Simulation summary

Compound	Symmetry	Case	Theory	Remark	Result	experiment
Sr2LaTaAs4	C2/m	-	MACE-MPA-0 (machine-learned potential)	-	formation energy per atom -0.97 eV per atom	-
CrNbS2Se2	P2/m, No. 10	uniaxial [010] strain of +1.2%	rev-vdW-DF2	-	a-axis length 5.787 Å; b 3.440 Å; c-axis lattice parameter 5.931 Å; density ρ 5.163 g/cm³; mean distance to the closest neighbouring atom 2.434 Å; smallest first-neighbour distance of selenium 2.509 Å	-
AlBNP	P-6m2	-	PET-OMAD-S+D3(BJ) (machine-learned potential)	without LO-TO splitting	highest phonon wavenumber at q = 0 (without LO–TO splitting) 1009 cm^-1	-
NiSi2	I4/mmm, No. 139	-	GFN1-xTB (tight binding)	doubtful: it relaxed to a cell whose proportions differ from the given one's by over 8%	volume per atom 15.3 Å^3/atom	NiSi2 (Fm-3m): volume 13.17 Å³/atom (diffraction)